DFT results

[PBE0] ScGa₂AlN₄ (space group P-4m2), under biaxial strain of -2% in the (110) plane: calculated minimum vertical band gap = 4.616 eV
[r2SCAN+D3(BJ)] LaYGaAl (space group F-43m): E_f = -0.5 eV atom⁻¹
[DFT-r2SCAN] ordered Zr₀.₇₅Ti₀.₂₅N (space group Pmm2): atomic volume = 11 A^3/atom
[DFT-PBEsol] Ba₄Se₃SI₄ (space group C2) (remark: doubtful): electron effective mass m* = 0.57 m_0
[DD-r2SCANH] ZnSiN₂ (zinc silicon nitride) (space group I-42d), under biaxial strain of -0.5% in the (001) plane: calculated band gap Eg = 5.3 eV
[vdW-DF2] Mg₂RuSn (space group P6₃/mmc): atomic volume = 21 A^3/atom
[DFT-r2SCAN] Rb₂PdBr₄ (rubidium tetrabromopalladate) (space group I4/mmm): minimum optical phonon frequency ω_min at the Γ point (imaginary modes negative) = 31.57 cm⁻¹, ⟨ε∞⟩ = 2.872, isotropically averaged refractive index n(λ → ∞) = 1.695
[DFT-PBEsol] AlN (aluminum nitride) (space group P4₂/mnm), under biaxial strain of +2% in the (110) plane (remark: without LO-TO splitting): maximum zone-center phonon frequency (no LO-TO splitting) = 778 cm⁻¹; vs measured: AlN (F-43m): highest zone-centre phonon 646 cm⁻¹ (film, infrared spectroscopic ellipsometry)
[DFT-HSE06] ordered Sn₀.₄Si₀.₆ (space group Cm): calculated band gap Eg = 0.4 eV
[DFT-r2SCAN] Mn₂FeSi₃ (space group Cmmm): atomic volume = 14 A^3/atom
[DFT-PBEsol] Mg2NbPd3 (space group P4/mmm), +2% biaxial strain in the (100) plane: atomic volume = 16 A^3/atom
[DFT-r2SCAN] SnSi₂C₃ (space group Imm2): E_f = 0.0 eV atom⁻¹
[DFT-HSE06] CsBa₂O₆At (space group R-3): calculated band gap Eg = 3.0 eV
[DFT-r2SCAN] OsSi₄P₄ (space group P1), under uniaxial strain of -1.5% in the [010] direction: atomic volume = 17 A^3/atom
[DFT-r2SCAN] Ca₂SF₂ (space group I4/mmm): total (electronic + ionic) dielectric constant = 16
[SevenNet-0 (machine-learned potential)] Sr₂BaAl (space group P4mm): incompressibility = 17 GPa